{"formula": "zinc-blende GaAs", "sg": "F-43m", "case": "+2.4% uniaxial strain along [110], other dimensions held", "xc": "PET-OMAD-S (machine-learned potential)", "wavenumber of the lowest-lying optical phonon at the Brillouin zone centre (negative if imaginary) [cm-1]": 244.1}
{"formula": "B2 WMo", "xc": "PET-OMAD-S (machine-learned potential)", "bulk modulus K [GPa]": 279}
{"formula": "TiNbMo₂", "sg": "P2/m, #10", "xc": "GGA-PBE", "volume [Å³/atom]": 16.4}
{"formula": "cadmium diarsenide", "sg": "I4₁22, #98", "case": "-1.6% biaxial strain parallel to (001)", "xc": "GGA-PBEsol", "out-of-plane strain normal to (001) [%]": 1.356}
{"formula": "zinc-blende ZnS", "sg": "F4̄3m, #216", "xc": "HSE", "theoretical band gap E_g [eV]": 3.47, "measured": "band gap = 3.8 eV (zincblende, direct)"}
{"formula": "B1 lithium chloride", "case": "+1.5% biaxial strain parallel to (110)", "xc": "r²SCAN", "crystal density [g/cc]": 2.088, "⟨d_NN⟩ [angstrom]": 2.554, "shortest Cl–neighbor distance in the first coordination shell [angstrom]": 2.554, "longest Cl–X distance (X = first-shell neighbor) [angstrom]": 2.584, "out-of-plane strain normal to (110) [%]": -0.836, "measured": "unstrained LiCl (rock salt, Fm-3m): density = 2.068 g/cm³ (295 K, X-ray density)"}
{"formula": "hcp metallic lithium", "case": "+1.5% [0001] uniaxial strain", "xc": "GGA-PBEsol", "remark": "doubtful: the k-mesh, or the interpolation on it, may be too coarse", "unit-cell edge length a [angstrom]": 3.030, "c-axis lattice parameter [angstrom]": 5.153, "⟨d_NN⟩ [angstrom]": 3.030, "shortest Li–neighbor distance in the first coordination shell [angstrom]": 3.030, "longest Li–X distance (X = first-shell neighbor) [angstrom]": 3.115, "average lateral strain [%]": -0.083, "measured": "unstrained Li (hcp, P63/mmc): a = 3.103 Å (78 K, X-ray diffraction)"}
{"formula": "rock-salt barium monoxide", "sg": "Fm3̄m, #225", "case": "at 6 GPa", "xc": "GW (G0W0@PBEsol)", "theoretical band gap E_g [eV]": 2.93, "measured": "BaO (Fm-3m) at ambient pressure: band gap = 4.2 eV (single crystal)"}
{"formula": "Li₄HCl₃", "sg": "Pm3̄m, #221", "xc": "GGA-PBE", "volume [Å³/atom]": 15.6}
{"formula": "Mo₂AsB", "sg": "P6̄m2, #187", "xc": "PET-OMAD-S (machine-learned potential)", "bulk modulus K [GPa]": 222}
{"formula": "LaGaO3", "sg": "R-3c", "case": "on the lattice of LaAlO3", "xc": "HSE06@PBE", "theoretical band gap E_g [eV]": 6.39, "measured": "unstrained LaGaO3 (orthorhombic perovskite, Pnma): band gap = 4.4 eV"}
{"formula": "GaAlAs₂", "sg": "P4̄m2, #115", "case": "in the unit cell of GaAlP₂", "xc": "HSE06@PBE", "theoretical lowest direct band-gap energy E_dir [eV]": 1.940}
{"formula": "WAl₅", "sg": "P6₃22, #182", "xc": "DFT-LDA", "volume [Å³/atom]": 14.8}
{"formula": "PbHg₂", "sg": "P6/mmm, #191", "case": "in the unit cell of NaHg₂", "xc": "GGA-PBEsol", "⟨d_NN⟩ [angstrom]": 3.006, "mean Pb-site bond distance (CN = 14) [angstrom]": 3.303}
{"formula": "α-tantalum metal", "case": "+2% biaxial strain parallel to (001)", "xc": "PET-OMAD-S (machine-learned potential)", "volume [Å³/atom]": 17.8, "measured": "unstrained Ta (Im-3m): volume = 18.01 Å³/atom (diffraction)"}
{"formula": "B₂NP", "sg": "P3m1, #156", "case": "+2.4% [11̄00] uniaxial strain", "xc": "GGA-PBEsol", "Hill shear modulus [GPa]": 176.7, "polycrystalline Young's modulus (Hill) [GPa]": 412.5, "E(ε) − E(0) [meV/atom]": 6.160, "σ_uniaxial (tensile > 0) [GPa]": 8.980, "Poisson's ratio (Voigt–Reuss–Hill average)": 0.167, "longitudinal sound velocity v_l (polycrystalline) [km/s]": 11.89}
{"formula": "PbFCl-type BaFBr", "xc": "LDA (VWN)", "theoretical lowest direct band-gap energy E_dir [eV]": 4.570, "measured": "optical gap = 7.6 eV (excitation spectrum threshold)"}
{"formula": "CdHgTe2", "sg": "P-4m2", "xc": "GGA-PBEsol", "volume [Å³/atom]": 34.4}
{"formula": "osmium(IV) oxide", "sg": "P4₂/mnm, #136", "case": "-4.5% biaxial strain parallel to (110)", "xc": "GGA-PBE", "volume [Å³/atom]": 10.3, "measured": "unstrained OsO2 (P42/mnm): volume = 10.75 Å³/atom (diffraction)"}
{"formula": "Al₂BP₃", "sg": "I4̄m2, #119", "xc": "GGA-PBEsol", "hole eff. mass (directional harmonic avg.) [m_e]": 0.329}
{"formula": "MoNbAlC", "sg": "P-6m2", "xc": "SevenNet-l3i5 (machine-learned potential)", "Hill shear modulus [GPa]": 64.24, "polycrystalline Young's modulus (Hill) [GPa]": 169.6, "c11 [GPa]": 226.5, "c12 [GPa]": 106.5, "c13 [GPa]": 127.8, "c33 [GPa]": 243.9}
{"formula": "MgCd₂Se₃", "sg": "I4̄m2, #119", "xc": "GGA-PBEsol", "remark": "without LO-TO splitting", "top zone-centre optical mode [cm-1]": 289}
{"formula": "AlBP₂", "sg": "P4̄m2, #115", "xc": "GGA-PBEsol", "conduction-band effective mass [m_e]": 0.43}
{"formula": "yttrium thiophosphate", "sg": "I4̄, #82", "xc": "HSE06@PBE", "theoretical band gap E_g [eV]": 2.50}
{"formula": "GaBAs2", "sg": "P-4m2", "case": "-2.4% uniaxial strain along [110]", "xc": "SCAN", "volume [Å³/atom]": 17.6}
{"formula": "TaWC", "sg": "P3m1, #156", "case": "in the unit cell of TaNbC", "xc": "GGA-PBEsol", "⟨d_NN⟩ [angstrom]": 2.160, "mean W-site bond distance (CN = 3) [angstrom]": 2.143}
{"formula": "KNaTe", "sg": "P4/nmm, #129", "xc": "GGA-PBEsol", "Hill shear modulus [GPa]": 9.80, "polycrystalline Young's modulus (Hill) [GPa]": 24.86, "c11 [GPa]": 33.23, "c12 [GPa]": 6.31, "c13 [GPa]": 13.17}
{"formula": "Pt₂Al₃", "sg": "P3̄m1, #164", "case": "under biaxial strain of +3% in the (0001) plane, other dimensions fixed", "xc": "GGA-PBEsol", "electronic density of states near the Fermi level (within about 0.2 eV) [states/eV per atom]": 0.187, "polarization-averaged intraband plasma energy [eV]": 5.378, "ω_p (basal plane) [eV]": 5.842, "product of resistivity and electron mean free path, averaged over directions [10⁻¹⁶ Ω m²]": 16.95, "ρ_0λ within the basal plane [10⁻¹⁶ Ω m²]": 14.36, "(ρλ)_c [10⁻¹⁶ Ω m²]": 26.48}
{"formula": "NbCo₂Al", "sg": "P4/mmm, #123", "xc": "GGA-PBEsol", "product of resistivity and electron mean free path, averaged over directions [10⁻¹⁶ Ω m²]": 8.073, "ρ_0λ within the basal plane [10⁻¹⁶ Ω m²]": 8.000, "(ρλ)_c [10⁻¹⁶ Ω m²]": 8.225, "Poisson's ratio (Voigt–Reuss–Hill average)": 0.296, "longitudinal sound velocity v_l (polycrystalline) [km/s]": 6.577, "v_t (polycrystal) [km/s]": 3.542}
{"formula": "HfPtSi", "sg": "F4̄3m, #216", "case": "+2.4% biaxial strain parallel to (001)", "xc": "PBEsol on HSE06 bands + SOC", "one-third of the trace of the electron mobility tensor at 300 K [cm²/Vs]": 51.53, "mean μ_e in the strained plane at 300 K [cm²/Vs]": 63.03, "out-of-plane electron mobility at 300 K under in-plane strain [cm²/Vs]": 28.53, "directionally averaged hole mobility at 300 K [cm²/Vs]": 248.3, "mean in-plane hole mobility at 300 K (plane of strain) [cm²/Vs]": 233.1, "hole mobility μ_h normal to the plane of strain at 300 K [cm²/Vs]": 278.9}
{"formula": "Ba₄SeO₃", "sg": "Pm3̄m, #221", "xc": "GGA-PBEsol", "Hill shear modulus [GPa]": 32.35, "polycrystalline Young's modulus (Hill) [GPa]": 81.84, "Γ-point frequency of the computational cell's topmost phonon branch [cm-1]": 222.8, "Poisson's ratio (Voigt–Reuss–Hill average)": 0.265, "longitudinal sound velocity v_l (polycrystalline) [km/s]": 4.280, "v_t (polycrystal) [km/s]": 2.420}
{"formula": "BeZnSe₂", "sg": "R3m, #160", "xc": "GGA-PBE", "conduction-band effective mass [m_e]": 0.16}